{"compound": "NiCr₂O₄", "space_group": "Fd3̄m", "method": "MACE-MPA-0 (machine-learned potential)", "cell volume per atom [Å³ per atom]": 11, "observed": "volume 10.24 Å³/atom (302 K, diffraction)"}
{"compound": "LiAsF4", "space_group": "Cmmm", "system": "at 8 GPa", "method": "PBEsol", "cell volume per atom [Å³ per atom]": 11}
{"compound": "Sc₂Pt₈SnSb", "space_group": "R3m", "system": "3 GPa", "method": "PET-OMat-S (machine-learned potential)", "cell volume per atom [Å³ per atom]": 18}
{"compound": "Ca₂ZnN₂", "space_group": "I4/mmm", "method": "PBE", "cell volume per atom [Å³ per atom]": 16, "observed": "volume 16.26 Å³/atom (diffraction)"}